| formula | symmetry | system | functional | remark | result | experiment |
|---|---|---|---|---|---|---|
| GaAlNAs | P3m1 | neutral Ga vacancy (4-fold site), 32-atom cell, from the pure elements | PBE | - | ΔEf 0.23 eV | - |
| As3 Ga5 Sb2 | #8 | neutral Ga-on-Sb antisite (Ga(Sb)) (site 2 of 2), 30-atom simulation cell, with respect to the elemental phases | PBE | - | ΔEf 1.17 eV | - |
| S2 W1 | - | isolated sheet | PBE | - | CBM depth below vacuum 3.87 eV | - |
| Pd | - | (001) slab, thickness t = 15.5 Å | rSCAN | - | work function Φ 5.18 eV | Pd (Fm-3m): work function = 4.99 eV (value at 0 K, vacuum thermionic emission) |
| As5 Ga4 In1 | #160 | - | PBEsol | without LO-TO splitting | highest Γ-point phonon frequency 269 cm^-1 | - |
| O6 Pb2 V1 Y1 | #38 | (010) slab, thickness t = 12.4 Å | PBEsol | - | surface energy σ 0.62 J/m² | - |
| O2 Si1 | #182 | neutral vacancy on the O sublattice (V(O)) (site 1 of 2), periodic cell with 36 atoms | PBE | - | average nearest-neighbor outward relaxation at the defect site -0.321 Å; max. displacement of host atoms 0.630 Å | - |
| As1 Ga1 | - | - | HSE06 | - | theoretical band-gap energy 1.63 eV | band gap = 1.42 eV (300 K, bulk) |
| zinc-blende CdTe | F-43m | As substituting for Te, 1 in 16 | PBE+D3 | - | energy of substitution 1.50 eV | - |
| Ge1 O4 Si1 | #82 | neutral vacancy on the Si sublattice (V(Si)), periodic cell with 30 atoms | PBE | - | average nearest-neighbor outward relaxation at the defect site -0.252 Å; max. displacement of host atoms 0.949 Å | - |
| Cu1 O2 Sn1 | #99 | isolated sheet, 1-layer-thick film | PBE+D3(BJ) | doubtful: the k-mesh, or the interpolation on it, may be too coarse | energy of cleavage 0.39 J/m² | - |
| Au1 P1 Zr4 | #124 | - | PBEsol | - | lattice parameter along the a axis 6.553 Å; length of lattice vector c 5.348 Å; volumetric mass density 8.574 g/cm^3; avg. NN distance rNN 2.713 Å; minimum atomic pair distance r_min 2.674 Å | - |
| Sn2Ge3Si3 | P3m1 | - | r2SCAN | - | lattice parameter along the a axis 4.101 Å; length of lattice vector c 13.53 Å | - |
| SnTiO4 | I41md | (110) surface, 4.7 Å film | rigid-ion Morse (force field) | - | surface energy σ 1.95 J/m² | - |
| Fe1 Ge2 Mn1 | #4 | (001) slab, thickness t = 9.4 Å | PBE | - | work function Φ 4.43 eV | - |
| orthorhombic ZnSiN2 | #33 | - | PBE | - | lattice parameter along the a axis 5.283 Å; cell parameter along the b axis 6.310 Å; length of lattice vector c 5.072 Å; volumetric mass density 4.772 g/cm^3; avg. NN distance rNN 1.828 Å; minimum atomic pair distance r_min 1.748 Å | a = 5.246, b = 6.28, c = 5.022 Å (powder XRD, on the paper's own axes) |
| Ga2 N1 P1 | #156 | Si incorporated on the Ga sublattice (Si(Ga)) (next to 1 N), 25% Si doping | SCAN | doubtful | density of electronic states g(E) within roughly 0.4 eV on either side of the Fermi level 0.174 states/eV per atom | - |
| Co1 Fe1 | #11 | (010) slab, thickness t = 11.8 Å | LDA | - | net magnetization 2.15 μB per atom | - |
| Ca1 Fe2 P2 | #139 | (101) slab, thickness t = 3.6 Å | r2SCAN | doubtful: it includes the strain energy of another functional's geometry | surface energy σ 1.79 J/m² | - |
| In2GaAl2As5 | R3m | (11-20) surface, 4.1 Å film | r2SCAN+rVV10 | - | CBM depth below vacuum 3.60 eV | - |
| LiGeNO | Pca21 | - | HSE06@PBE | - | theoretical band-gap energy 5.02 eV | - |
| Ag1 La1 Pb5 | #123 | Hf incorporated on the La sublattice (Hf(La)), 1 out of 4 | PBEsol | - | density of electronic states g(E) within roughly 0.4 eV on either side of the Fermi level 0.554 states/eV per atom | - |
| fluorite-type Al2Cu | #225 | (110) slab, thickness t = 16.4 Å | r2SCAN | - | surface energy σ 1.45 J/m² | - |
| galena (PbS) | #225 | (001) slab, thickness t = 8.9 Å | PET-OMat-S (machine-learned potential) | - | surface energy σ 0.24 J/m² | - |